Computed values

Q: What does AM05 give for NaOH (sodium hydroxide) (space group #160) (remark: doubtful)?
A: The hole mass (harmonic mean over directions) is 1.397 m_e.

Q: What does PBE give for Sn<sub>3</sub>Si<sub>5</sub> (space group #156) (on the lattice of Ge3Si5)?
A: The mean distance to the nearest neighbour is 2.367 Å and the mean distance from the Sn site to its 4 nearest neighbours is 2.553 Å.

Task: estimate the PBE+D3(BJ) result for Ga<sub>8</sub>P<sub>7</sub>Sb (space group #8) (on the lattice of In8P7Sb).
Answer: calculated band gap 0.00 eV

Q: What does CHGNet 0.3.0+D3(BJ) (machine-learned potential) give for anosovite-type tantalum(V) nitride (-3.6% biaxial strain in the (001) plane)?
A: The energy relative to the unstrained cell is 38.47 meV/atom and the mean in-plane stress, positive in tension is -13.25 GPa.

Task: estimate the r2SCAN+D3(BJ) result for PtSeS (space group #156) (-1.5% biaxial strain in the (0001) plane).
Answer: energy relative to the unstrained cell 5.433 meV/atom and mean in-plane stress, positive in tension -2.914 GPa

Task: estimate the PBE+D3(BJ) result for Zr<sub>3</sub>VS<sub>8</sub> (space group #10).
Answer: calculated band gap 0.00 eV

Task: estimate the SCC-DFTB (tight binding) result for 4H-silver (space group #194) (started as P63/mmc).
Answer: volume 19.3 Å³/atom
In experiments on it, the volume is 18.04 Å³/atom (diffraction).

Task: estimate the rev-vdW-DF2 result for Ge<sub>4</sub>SSe<sub>2</sub>Te (space group #6) (+3% uniaxial strain along [010]).
Answer: hole mass (harmonic mean over directions) 0.318 m_e, energy relative to the unstrained cell 3.198 meV/atom and uniaxial stress, positive in tension 1.420 GPa

Task: estimate the r2SCAN+rVV10 result for C15 ZrV<sub>2</sub> (-3.6% biaxial strain in the (001) plane, other dimensions held).
Answer: density of states within about 0.2 eV of the Fermi level 1.623 states/eV per atom, energy relative to the unstrained cell 44.20 meV/atom and mean in-plane stress, positive in tension -12.97 GPa

Task: estimate the mBJ result for Sc<sub>3</sub>TaO<sub>7</sub> (space group #20).
Answer: electron effective mass 1.73 m_e

Task: estimate the MACE-MPA-0 (machine-learned potential) result for ZrCoGe<sub>2</sub>Si<sub>2</sub> (space group #5).
Answer: formation energy -0.12 eV/atom

Task: estimate the PBE0 result for Janus SnSSe.
Answer: calculated band gap 2.08 eV
Experimentally, SnSSe (alloy, P-3m1) has a band gap of 1.59 eV (nanostructure, diffuse reflectance).